Computed values

LiVO2(OH)2 (space group P1)
functional: HSE06
calculated band gap: 5.13 eV

ThCd2SiP4 (space group I-42m)
functional: r2SCAN
calculated band gap: 0.00 eV

tetragonal Ni<sub>2</sub>CuH<sub>3</sub> (space group I4/mmm)
functional: r2SCAN
calculated band gap: 0.00 eV

wurtzite BP
functional: r²SCAN+rVV10
calculated band gap: 1.14 eV
measured: BP (F-43m): band gap 2.0 eV (300 K)